- Tl2TeBr6 in P4/mnc: optB88-vdW calculated minimum direct energy gap 2.15 eV; vs observed: optical gap 2.06 eV (optical)
- cubic BaSnO3, on the r2SCAN structure: G0W0@PBE calculated minimum direct energy gap 3.02 eV; vs observed: smallest direct gap 3.5 eV (cubic perovskite, approximate)